Computed values

PET-OMAD-S (machine-learned potential) predicts that Ca<sub>2</sub>N in No. 166 has a cell volume per atom of 24.8 Å³ per atom. Experiment gives Ca2N (R-3m) a volume of 24.02 Å³/atom (298 K, diffraction).
EAM (force field) predicts that D022 TiAl3 in I4/mmm (-0.75% biaxial strain in the (001) plane) (remark: doubtful: it relaxed to a cell whose proportions differ from the given one's by over 8%; without LO-TO splitting) has an ω<sub>max</sub>(Γ) of 387 1/cm.
PBEsol predicts that fluorite CdF2 in Fm-3m (-2% uniaxial strain along [001]) has a strain energy per atom of 2.627 meV per atom and a uniaxial stress σ (positive in tension) of -2.932 GPa.
PBE predicts that ordered Sn<sub>0.5</sub>Ge<sub>0.25</sub>Si<sub>0.25</sub> in No. 115 (+3.6% (001) biaxial strain) has a calculated bandgap energy of 0.00 eV.
PBEsol predicts that NaCl-type ScP has an a-axis length of 5.250 Å, a density ρ of 3.486 g/cc and a nearest-neighbor distance averaged over all atoms of 2.625 Å. When it is measured, a = 5.312 Å (NaCl type) and the density is 3.28 g/cm³ (X-ray).
PET-MAD-S 1.6 (machine-learned potential) predicts that ordered Hf<sub>0.5</sub>Ti<sub>0.5</sub>N in No. 129 has a formation energy per atom of -1.94 eV atom⁻¹.
PBEsol+SOC predicts that beta-Sn in I41/amd has a mean density of states in a window of roughly ±0.2 eV centred on E<sub>F</sub> of 0.461 states/eV per atom and a mean Fermi speed of 12.78 10⁵ m/s.
optB86b-vdW predicts that CdBeSSe in No. 156 has a C<sub>13</sub> of 40.71 GPa, a C<sub>33</sub> of 156.5 GPa, a C<sub>44</sub> of 21.74 GPa, a ν<sub>H</sub> of 0.326, a polycrystalline longitudinal elastic wave velocity v<sub>l</sub> of 4.482 km s⁻¹ and a polycrystalline shear wave velocity of 2.275 km s⁻¹.
PBEsol on HSE06 bands + spin-orbit coupling gives AlBP<sub>2</sub> in No. 160 (-0.5% (11-20) biaxial strain) a cross-plane electron mobility (normal to the strained plane, 300 K) of 461.4 cm²/(V s).
PET-OMAD-S (machine-learned potential) gives Hf3ZrNi4Sn4 in P-43m a polycrystalline shear wave velocity of 2.649 km s⁻¹ and a Θ<sub>D</sub> (elastic) of 331.8 K.
PET-OMAD-S (machine-learned potential) gives BeZnS2 in P3m1 (remark: without LO-TO splitting) an ω<sub>max</sub>(Γ) of 569 1/cm.
PBE predicts that rock-salt CsF in No. 225 has a ν<sub>H</sub> of 0.295, a polycrystalline longitudinal elastic wave velocity v<sub>l</sub> of 3.003 km s⁻¹, a polycrystalline shear wave velocity of 1.619 km s⁻¹ and a Θ<sub>D</sub> (elastic) of 176.5 K. When it is measured, the Poisson's ratio is 0.323 (NaCl structure, polycrystal, 298 K, Voigt-Reuss-Hill average of single-crystal constants, from single-crystal elastic constants) and the Debye temperature is 245 K (from measurements near half the Debye temperature).